Computed values

Task: estimate the PET-MAD-S 1.6 (machine-learned potential) result for SrAgAs (strontium silver arsenide) (I41md).
Answer: elastic Debye temperature θD 226.6 K
Experiment gives SrAgAs (P63/mmc) a Debye temperature of 220 K (single crystal, calorimetric, low-temperature Cp/T fit with T^3 and T^5 terms).

Task: estimate the DFT-PBEsol result for intermetallic AuNi4In (Cmmm).
Answer: elastic Debye temperature θD 304.6 K

Q: What does DFT-PBEsol give for CdAlPTe (R3m)?
A: The elastic Debye temperature θD is 258.7 K.

Task: estimate the DFT-HSE06 result for intermetallic TiRu2Al5 (Pmmm).
Answer: elastic Debye temperature θD 507.6 K

Task: estimate the DFT-r2SCAN result for intermetallic MnIrCoPb (F-43m).
Answer: elastic Debye temperature θD 260.4 K

Q: What does DFT-r2SCAN give for NaAgSe (Cmme) (remark: doubtful: it relaxed to a cell whose proportions differ from the given one's by over 8%)?
A: The elastic Debye temperature θD is 112.4 K.

Task: estimate the DFT-PBEsol result for double perovskite LiLa2NbO6.
Answer: elastic Debye temperature θD 423.8 K

Q: What does DFT-PBEsol give for Ga3AlPBi3 (Pmm2)?
A: The elastic Debye temperature θD is 209.1 K.

Task: estimate the PET-OMat-S (machine-learned potential) result for B4Al3Sb4As3 (Imm2).
Answer: elastic Debye temperature θD 335.8 K

Q: What does DFT-PBEsol give for intermetallic Nb3Ru2Mo3 (Immm)?
A: The elastic Debye temperature θD is 344.3 K.

Task: estimate the DFT-r2SCAN result for VCuSn2 (P4/mmm) (remark: not the ground state; doubtful).
Answer: elastic Debye temperature θD 207.4 K

Q: What does DFT-PBEsol give for Hf2TiO (hafnium titanium oxide) (Cc)?
A: The elastic Debye temperature θD is 330.6 K.

Task: estimate the DFT-r2SCAN result for Cs2NaP (P63/mmc).
Answer: elastic Debye temperature θD 136.1 K

Task: estimate the r2SCAN+D3(BJ) result for intermetallic Eu4PdCuZn2 (P-6m2).
Answer: elastic Debye temperature θD 142.4 K

Q: What does DFT-PBEsol give for Sc6Zn4CdSi (scandium zinc cadmium silicide) (Cmmm)?
A: The elastic Debye temperature θD is 367.9 K.

Task: estimate the DFT-r2SCAN result for Ti2InTe4 (titanium indium telluride) (P2/m) (cell parameters taken from Zr2InTe4).
Answer: elastic Debye temperature θD 162.9 K

Task: estimate the DFT-r2SCAN result for CuCoSnTe4 (Imma).
Answer: elastic Debye temperature θD 230.2 K

Q: What does PET-OMAD-S (machine-learned potential) give for ordered InAs0.4Sb0.6 (Imm2)?
A: The elastic Debye temperature θD is 206.2 K.

Q: What does DFT-r2SCAN give for B6P2AsSb3 (P3m1)?
A: The elastic Debye temperature θD is 619.0 K.

Task: estimate the DFT-PBEsol result for Ba2AgLiTe2F2 (P-4m2).
Answer: elastic Debye temperature θD 224.6 K

Q: What does DFT-r2SCAN give for WC-type TaC?
A: The elastic Debye temperature θD is 466.4 K.
Experiment gives TaC (NaCl type, Fm-3m) a Debye temperature of 459 K (298 K, diffraction, X-ray Debye-Waller factors).

Q: What does DFT-PBEsol give for intermetallic SrCd2Sn2 (P21/m) (cell parameters taken from SrZn2Sn2)?
A: The elastic Debye temperature θD is 215.4 K.

Task: estimate the DFT-r2SCAN result for MgHf3Ir2NiIn2 (Amm2).
Answer: elastic Debye temperature θD 275.1 K

Q: What does MACE-MPA-0 (machine-learned potential) give for Hg3STe2 (P1)?
A: The elastic Debye temperature θD is 108.7 K.